Computed values

compound, symmetry, case, lab value, theory, electron work function [eV]
Sc5Cu4Ag, P4/mmm, (105) surface, -, r2SCAN+rVV10, 3.69
TbNi3Cu2 (20-21), "P6/mmm, #191", spin polarization neglected, -, r²SCAN, 4.03
Hf2TiSi2 (1 1 1), "P4/mbm, #127", -, -, GGA-PBEsol, 4.24
Fe3Al2Ge (11-20), "P-3m1, #164", -, -, r²SCAN, 4.46
Sc5Pd2Ga5, Immm, (103) surface, -, r²SCAN, 3.79
Ti2Co7 (1 3 0), "Fmmm, #69", -, -, r²SCAN, 4.21
Y3GaO, Cmcm, (130) surface, -, r2SCAN+rVV10, 3.31
AuCu3-type ScIn3 (1 1 0), -, -, -, r²SCAN, 3.99
TiNbTc2 (2 1 1), "Fm-3m, #225", -, -, r2SCAN+rVV10, 4.02
NbIr2 (1 1 6), "I4_1/amd, #141", -, -, r²SCAN, 5.00
Ba2V2O5, P4/mmm, (103) surface, -, r²SCAN, 2.25
MnCo3Ge2 (01-12), "P-3m1, #164", -, -, r²SCAN, 4.64
Li3Sr2Sn5 (0 2 1), "Ibam, #72", -, -, r²SCAN, 3.46
NiAs-type aluminum arsenide (10-11), -, -, -, r2SCAN+rVV10, 5.04
trivanadium silicide (1 2 0), "P4_2/n, #86", -, "V3Si (A15 (beta-tungsten structure), Pm-3n): work function 4.4 eV ((001) face, previous measurement quoted)", r²SCAN, 4.30
Li2Mg2Ag5 (0 1 1), "P-1, #2", -, -, r²SCAN, 3.32